Computed values

As measured, Ni2B (I4/mcm) has a = 4.993, c = 4.249 Å (CuAl2 type).
Q: What does HSE06+D3 give for Ni2B [I4/mcm]?
A: The lattice parameter along the a axis is 4.847 Å and the lattice parameter c is 4.192 Å.

Experiment gives Cs2AgBiBr6 (Fm-3m) a = 11.27 Å (cubic double perovskite, single crystal, single-crystal X-ray diffraction).
Task: estimate the r2SCAN-L result for cubic cesium silver bismuth bromide.
Answer: lattice parameter along the a axis 11.347 Å

As measured, HoFeO3 (Pnma) has a = 5.591, b = 7.602, c = 5.278 Å (orthorhombic perovskite, 300 K, Pnma setting, powder X-ray diffraction, on the paper's own axes).
Task: estimate the r2SCAN+U result for holmium orthoferrite (HoFeO3).
Answer: lattice parameter along the a axis 5.586 Å, unit-cell parameter b 7.601 Å and lattice parameter c 5.250 Å

When K2O2 (Cmce) is measured, a = 6.736, b = 7.001, c = 6.479 Å (diffraction, on the paper's own axes).
Task: estimate the optB86b-vdW result for potassium peroxide (K2O2) [Cmce].
Answer: lattice parameter along the a axis 6.733 Å, unit-cell parameter b 6.948 Å and lattice parameter c 6.406 Å

When HfCoSb (F-43m) is measured, a = 6.038 Å.
Q: What does LDA give for half-Heusler HfCoSb [F-43m]?
A: The lattice parameter along the a axis is 5.941 Å.

In the lab, ErSi (Cmcm) shows a = 4.19, b = 10.35, c = 3.78 Å (diffraction, on the paper's own axes).
Q: What does LDA give for ErSi [Cmcm]?
A: The lattice parameter along the a axis is 4.141 Å, the unit-cell parameter b is 10.223 Å and the lattice parameter c is 3.735 Å.

Task: estimate the r2SCAN+rVV10 result for ZnB12O14(OH)10 [P21/c].
Answer: lattice parameter along the a axis 11.416 Å, unit-cell parameter b 8.519 Å, lattice parameter c 8.615 Å and crystallographic angle β 102.65 deg

In the lab, Nb5Ge3 (I4/mcm) shows a = 10.165, c = 5.135 Å (tetragonal, X-ray diffraction).
Q: What does revPBE+D3 give for tetragonal Nb5Ge3?
A: The lattice parameter along the a axis is 10.058 Å and the lattice parameter c is 5.053 Å.

When CeCu2Si2 (I4/mmm) is measured, a = 4.094, c = 9.93 Å (ThCr2Si2 type, 298 K).
Task: estimate the AM05 result for CeCu2Si2 [I4/mmm].
Answer: lattice parameter along the a axis 4.027 Å and lattice parameter c 9.706 Å

Q: What does BEEF-vdW give for K3Nb2AsSe11 [Cc]?
A: The lattice parameter along the a axis is 15.289 Å, the unit-cell parameter b is 13.440 Å, the lattice parameter c is 10.189 Å and the crystallographic angle β is 99.74 deg.

When NaNiO2 (C2/m) is measured, a = 5.319, b = 2.845, c = 5.583 Å (Rietveld refinement of powder X-ray and neutron diffraction, on the paper's own axes).
Q: What does LAK give for O'3-sodium nickel oxide [C2/m]?
A: The lattice parameter along the a axis is 5.400 Å, the unit-cell parameter b is 2.848 Å, the lattice parameter c is 5.579 Å and the crystallographic angle β is 111.38 deg.

Task: estimate the HSE06 result for disodium octaborate (Na2B8O13) [P21/c].
Answer: lattice parameter along the a axis 8.542 Å, unit-cell parameter b 17.918 Å, lattice parameter c 6.564 Å and crystallographic angle β 94.44 deg

In the lab, Cu2MnIn (Fm-3m) shows a = 6.21 Å (L2_1 Heusler).
Task: estimate the HSE06+D3 result for L21 Cu2MnIn.
Answer: lattice parameter along the a axis 6.146 Å

When Bi2Ge3O9 (P63/m) is measured, a = 7.006, c = 9.786 Å (diffraction).
Task: estimate the B3LYP result for Bi2Ge3O9 [P63/m].
Answer: lattice parameter along the a axis 7.135 Å and lattice parameter c 10.204 Å

Experiment gives Rb2TeBr6 (Fm-3m) a = 10.713 Å (X-ray diffraction).
Q: What does MS2 give for vacancy-ordered double perovskite rubidium hexabromotellurate?
A: The lattice parameter along the a axis is 10.872 Å.

In experiments on TiN (Fm-3m), a = 4.23 Å.
Task: estimate the PBE+D3 result for rock-salt titanium nitride.
Answer: lattice parameter along the a axis 4.206 Å

Q: What does rev-vdW-DF2 give for Pb4(BO3)2(SO4) [P21/c]?
A: The lattice parameter along the a axis is 6.947 Å, the unit-cell parameter b is 15.992 Å, the lattice parameter c is 9.634 Å and the crystallographic angle β is 110.20 deg.

Measurements on MnNb2O6 (Pbcn) find a = 14.424, b = 5.761, c = 5.084 Å (diffraction, on the paper's own axes).
Q: What does r2SCAN+D4 give for columbite manganese niobate?
A: The lattice parameter along the a axis is 14.365 Å, the unit-cell parameter b is 5.747 Å and the lattice parameter c is 5.059 Å.

In the lab, Cr2(SO4)3 (R-3) shows a = 8.124, c = 21.944 Å (diffraction).
Task: estimate the SCAN result for chromium(III) sulfate (Cr2(SO4)3) [R-3].
Answer: lattice parameter along the a axis 8.114 Å and lattice parameter c 21.997 Å

Q: What does PBE0 give for CeMoO4Cl [Pc]?
A: The lattice parameter along the a axis is 9.590 Å, the unit-cell parameter b is 5.869 Å, the lattice parameter c is 7.897 Å and the crystallographic angle β is 90.06 deg.

When CrCl3 (C2/m) is measured, a = 5.96, b = 10.319, c = 6.116 Å (monoclinic, powder, 293 K, neutron diffraction, on the paper's own axes).
Q: What does PBE+D3 give for CrCl3 [C2/m] (remark: D3 may have made this false)?
A: The lattice parameter along the a axis is 5.955 Å, the unit-cell parameter b is 10.310 Å, the lattice parameter c is 6.084 Å and the crystallographic angle β is 108.40 deg.

When WB2 (P63/mmc) is measured, a = 2.983, c = 13.879 Å (diffraction).
Task: estimate the RPBE result for hP12-tungsten diboride [P63/mmc].
Answer: lattice parameter along the a axis 3.032 Å and lattice parameter c 14.111 Å

In the lab, Zr5Ge3 (P63/mcm) shows a = 7.99 Å.
Q: What does B3LYP give for Zr5Ge3 [P63/mcm]?
A: The lattice parameter along the a axis is 8.146 Å and the lattice parameter c is 5.646 Å.

Measurements on Sr2RuO4 (I4/mmm) find a = 3.87, c = 12.74 Å (K2NiF4 type).
Task: estimate the r2SCAN+rVV10 result for K2NiF4-type distrontium ruthenate.
Answer: lattice parameter along the a axis 3.874 Å and lattice parameter c 12.652 Å